PBE run on Ag3Cu3Sn2 (Pm) finished: average DOS within approximately ±0.2 eV of the Fermi level = 0.279 states/eV per atom
PBE run on cubic LiAg2Ge (Fm-3m) finished: average DOS within approximately ±0.2 eV of the Fermi level = 0.254 states/eV per atom, average band velocity magnitude at EF = 9.788 10⁵ m/s
SevenNet-l3i5 (machine-learned potential) run on orthorhombic Pd3Pt3Si2 (Pmmm) finished: lowest zone-center optical phonon frequency (negative if imaginary) = -118.3 cm-1
PBE+D3(BJ) run on InGa7Te3Se5 (P3m1), +2.25% shear strain between [11-20] and [0001] finished: energy relative to the unstrained structure = 0.403 meV atom⁻¹, shear stress = 0.211 GPa
r2SCAN run on hexagonal YCo4B (P6/mmm), spin polarization neglected finished: theoretical band gap = 0.00 eV
GFN1-xTB (tight binding) run on rhombohedral ordered CoGe0.25Si0.75 (R3) finished: average volume per atom = 11.6 A^3/atom
PBE run on FeB-type titanium monosilicide (Pnma), under 7.5 GPa pressure finished: average DOS within approximately ±0.2 eV of the Fermi level = 0.277 states/eV per atom
PBE+D3(BJ) run on hexagonal GaAl2BN4 (P-6m2), under 3 GPa pressure finished: lattice parameter along the a axis = 3.041 Å, unit cell dimension c = 11.12 Å, volumetric mass density = 3.553 g/cm³, average nearest-neighbour interatomic distance = 1.756 Å, distance from aluminum to the closest atom in its first coordination shell = 1.756 Å, distance from aluminum to the furthest atom in its first coordination sphere = 1.756 Å
PBEsol run on orthorhombic ordered In0.5Ga0.5N (Pmc21), [010] axis strained uniaxially by -1.5% finished: average volume per atom = 13.2 A^3/atom
PBE run on orthorhombic ZrTa3Si4 (Pmm2) finished: average DOS within approximately ±0.2 eV of the Fermi level = 0.468 states/eV per atom
PBE run on tetragonal VNb2CN2 (I4mm) finished: ρ0λ within the basal plane = 5.542 10⁻¹⁶ Ω m²
PBEsol run on LiNbO3-type InFeO3 (R3c), -1% biaxial strain in the (11-20) plane (remark: not the ground state; doubtful) finished: average volume per atom = 10.5 A^3/atom; vs observed: unstrained InFeO3 (P63/mmc): volume 11.67 Å³/atom (296 K, diffraction)
SevenNet-0 (machine-learned potential) run on cubic AgMgAuSn (F-43m), under 3 GPa pressure finished: average volume per atom = 19.2 A^3/atom
optB88-vdW run on tetrataenite (NiFe) finished: average DOS within approximately ±0.2 eV of the Fermi level = 0.642 states/eV per atom, average band velocity magnitude at EF = 4.353 10⁵ m/s, spin polarisation of the electronic states near the Fermi level = -29.11 %, largest local magnetic moment (spin contribution) = 2.500 μ_B; vs observed: Fe0.5Ni0.5 (alloy, Fm-3m): ordered moment 2.54 μB (single crystal, for Fe, 300 K, disordered, neutron scattering)
PBE run on SnSi4C5 (P3m1) (remark: without LO-TO splitting) finished: ω_max(Γ) = 903 cm-1
r2SCAN run on orthorhombic calcium iridate (CaIrO3) (Cmcm), under 8 GPa pressure finished: spin polarisation of the electronic states near the Fermi level = -70.24 %
revTPSS run on cubic Li3Au (Fm-3m) finished: average DOS within approximately ±0.2 eV of the Fermi level = 0.326 states/eV per atom, average band velocity magnitude at EF = 7.260 10⁵ m/s
PET-OMat-S (machine-learned potential) run on hexagonal close-packed silver, ε_biax = +2.4% in the (10-10) plane, all other strains zero finished: energy relative to the unstrained structure = 11.31 meV atom⁻¹, half-trace of the in-plane stress tensor (compression negative) = 3.903 GPa
PBEsol run on TaNbC (P2/m) (remark: doubtful: it includes the strain energy of another functional's geometry) finished: ΔE relative to the Pm configuration = 1.123 meV atom⁻¹
PBEsol run on cubic barium stannate, [001] axis strained uniaxially by -1% (remark: doubtful) finished: directionally averaged hole effective mass (harmonic mean) = 0.967 m₀
r2SCAN+D3(BJ) run on tetragonal Na2La2Zr3O10 (I4/mmm), using the Na2La2Ti3O10 cell parameters finished: effective mass of electrons = 0.57 m₀
PBE run on tetragonal CrBrCl (P4/nmm) finished: volumetric mass density = 4.035 g/cm³, average nearest-neighbour interatomic distance = 2.803 Å, lattice parameter along the a axis = 4.602 Å, unit cell dimension c = 6.503 Å, mean distance d_avg of the 8 nearest atoms from the Cr site = 2.818 Å
PBE run on monoclinic ordered Cd2Sn0.5Si0.5O4 (P2/m) finished: volumetric mass density = 7.023 g/cm³, average nearest-neighbour interatomic distance = 2.057 Å, lattice parameter along the a axis = 5.579 Å, b = 3.102 Å, unit cell dimension c = 9.903 Å, β angle of the conventional unit cell = 92.22 deg
SevenNet-l3i5 (machine-learned potential) run on orthorhombic CsTeSeO6 (Imma) finished: formation energy from the elements = -0.93 eV per atom
CHGNet 0.3.0 (machine-learned potential) run on monoclinic ordered Mg0.5Cd0.5Co2O3 (Cm) (remark: not the ground state) finished: isotropic shear modulus μ (Hill approximation) = 20.85 GPa, Hill-averaged Young's modulus = 57.96 GPa, Poisson's ratio νH in the Hill approximation = 0.390, longitudinal sound velocity vl (polycrystalline) = 4.803 km/s, transverse sound velocity vt of the polycrystalline aggregate = 2.042 km/s, Debye temperature from elastic constants = 292.6 K
MACE-MPA-0+D3(BJ) (machine-learned potential) run on rhombohedral ordered MgSn0.5Si0.5O3 (R3) (remark: without LO-TO splitting) finished: ω_max(Γ) = 695 cm-1
HSE06@PBE run on ε-bismuth oxide, (100)-plane biaxial strain: +0.5% finished: theoretical band gap = 3.34 eV; vs observed: unstrained Bi2O3 (α): band gap 2.85 eV (indirect)
PBE run on Ta2Nb2MoWN6 (P-6) finished: average volume per atom = 11.3 A^3/atom
PBE run on monoclinic ordered In0.5GaAl0.5O3 (Cm), under 6 GPa pressure finished: distance from oxygen to the furthest atom in its first coordination sphere = 2.309 Å, volumetric change = -7.728 %
LDA run on trigonal HfSi5C6 (P3m1) (remark: doubtful: it includes the strain energy of another functional's geometry) finished: formation energy from the elements = -0.18 eV per atom
MACE-MPA-0 (machine-learned potential) run on tetragonal ordered Hf0.25Zr0.25Ti0.5O2 (I-4) finished: average volume per atom = 11.0 A^3/atom
PBE+D3(BJ) run on WMoS3Se (Cm) finished: lattice parameter along the a axis = 24.42 Å, b = 3.186 Å, unit cell dimension c = 5.520 Å, volumetric mass density = 7.055 g/cm³, average nearest-neighbour interatomic distance = 2.423 Å, β angle of the conventional unit cell = 94.31 deg